Simulation summary

Formula, Symmetry, System, Functional, Remark, Result, measured
Cu3Pt2, C2/m, -, SG4, -, average volume per atom 13 Å³ per atom, -
KY2NbO6, C2/m, -, DFT (PBEsol), doubtful, electron band mass 3.33 m₀, -
Sc2IrAg, P4/mmm, -, MACE-MPA-0 (machine-learned potential), -, elastic modulus C44 54.37 GPa; Poisson's ratio νH in the Hill approximation 0.324; polycrystalline longitudinal elastic wave velocity vl 4.282 km s⁻¹; isotropic aggregate VS 2.183 km s⁻¹; Debye temperature (elastic) 275.2 K, -
AlMg3, Fm-3m, -, DFT (PBEsol), -, lowest Γ-point phonon frequency excluding acoustic modes (imaginary reported as negative) 166.7 cm⁻¹, -
CuGeF6, P-1, -1.5% biaxial strain parallel to (001), DFT (r2SCAN), -, net magnetic moment μ 0.1 μ_B/atom, -
bct In, -, -, DFT (r2SCAN), -, average volume per atom 26 Å³ per atom, volume 25.49 Å³/atom (diffraction)
Pb5S2Se3, I4/mmm, -, DFT (r2SCAN), without LO-TO splitting, highest phonon wavenumber at q = 0 (without LO–TO splitting) 194 cm⁻¹, -
AlBN2, R3m, at a pressure of 6 GPa, hybrid DFT (HSE06), -, computed Eg (direct) 5.206 eV, -
CuSr2Si, R3m, in the unit cell of Sr2CuGa, hybrid DFT (HSE06), -, computed band-gap energy 0.0 eV, -
AlB5N6, P3m1, +0.75% biaxial strain parallel to (0001), DD-RSH-CAM, -, computed band-gap energy 5.8 eV, -
SnCuZr6, Pm-3, -, DFT (PBEsol), -, average volume per atom 20 Å³ per atom, -
Cu2Ca, Imma, -, DFT (r2SCAN), -, N(E) within ~0.2 eV of EF 0.369 states/eV per atom; Hill-averaged shear modulus GH 27.99 GPa; Young's modulus E in the Hill approximation 73.42 GPa; Poisson's ratio νH in the Hill approximation 0.311; polycrystalline longitudinal elastic wave velocity vl 4.483 km s⁻¹; isotropic aggregate VS 2.345 km s⁻¹, -
TiSnPtS6, R3, at 2 GPa, rev-vdW-DF2, -, average volume per atom 20 Å³ per atom, -
AlTa4Si, I422, -, DFT (PBEsol), -, N(E) within ~0.2 eV of EF 0.616 states/eV per atom; Hill-averaged shear modulus GH 120.7 GPa; Young's modulus E in the Hill approximation 303.6 GPa; elastic modulus C11 325.9 GPa; elastic modulus C12 171.1 GPa; elastic modulus C13 128.1 GPa, -
Cu2YLaO6, R32, -, HSEsol, -, highest Γ-point phonon frequency of the simulation cell 628.9 cm⁻¹, -
SnMo3, P4/mmm, -, DFT (r2SCAN), -, "N(E) within ~0.2 eV of EF 0.954 states/eV per atom; avg. Fermi velocity vF 4.049 10⁵ m/s; orientationally averaged unscreened plasma frequency 5.802 eV; intraband plasma frequency ωp (E ∥ ab) 5.709 eV; ħω_p,c 5.985 eV; ρ × λ (directional average) 7.524 10⁻¹⁶ Ω m²", -
MgNaBN2, I-4m2, -, PET-OMAD-S (machine-learned potential), -, Hill-averaged shear modulus GH 16.56 GPa; Young's modulus E in the Hill approximation 45.99 GPa; elastic modulus C11 83.62 GPa; elastic modulus C12 68.95 GPa; elastic modulus C13 50.19 GPa; elastic modulus C33 114.7 GPa, -
TiNH, F-43m, -, PET-OMAD-S (machine-learned potential), without LO-TO splitting, highest phonon wavenumber at q = 0 (without LO–TO splitting) 1179 cm⁻¹, -
HfPd5Zn, P4/mmm, -, DFT (PBEsol), -, incompressibility 164 GPa, -
CuPdPtHf, I-4m2, +1.6% biaxial strain parallel to (001), DFT (PBEsol), -, N(E) within ~0.2 eV of EF 0.369 states/eV per atom; avg. Fermi velocity vF 5.518 10⁵ m/s; avg. in-plane stress (+ = tension) 3.957 GPa, -
Co4NiNb, F-43m, -, DFT (PBEsol), -, average volume per atom 11 Å³ per atom, -
Sn2Lu2O7, C2/m, -, vdW-DF, -, heat of formation -2.5 eV/atom, -
IrNbZr2, Ama2, -, AM05, doubtful: it includes the strain energy of another functional's geometry, heat of formation -0.4 eV/atom, -
NiGe2, Fm-3m, -, DFT (r2SCAN), -, average volume per atom 15 Å³ per atom, -
Ga2Se3, I4_1md, "under biaxial strain of +2.4% in the (001) plane, other dimensions fixed", evGW0@r²SCAN, -, computed Eg (direct) 3.271 eV, "unstrained Ga2Se3 (α, sphalerite, F-43m): smallest direct gap 2.1 eV"
Hf2Se4Br3Cl, P1, -, r²SCAN+D3(BJ), -, theoretical density 5.813 g cm⁻³; average distance from each atom to its closest neighbor 2.517 Å; a-axis length 6.670 Å; lattice constant b 6.967 Å; lattice parameter c 7.267 Å; average bond length from Cl to its 2 closest atoms 2.607 Å, -
Ni2Pt3Co3, Fmmm, -, N12, -, net magnetic moment μ 1.0 μ_B/atom, -
PdRb2F3Cl, Amm2, shear strain of +6.75% between the [001] and [010] directions, ωB97X, -, computed Eg (direct) 9.018 eV, -
Ni5V, Cmmm, -, AM05, doubtful: it includes the strain energy of another functional's geometry, heat of formation -0.2 eV/atom, -
Si2CN4, Aea2, -, PET-OMAD-S (machine-learned potential), -, heat of formation -0.8 eV/atom, -
TiWHfN3, P-3m1, -, DFT (PBEsol), without LO-TO splitting, highest phonon wavenumber at q = 0 (without LO–TO splitting) 582 cm⁻¹, -
BaCsBr3, R-3c, -, DFT (r2SCAN), -, average volume per atom 47 Å³ per atom, -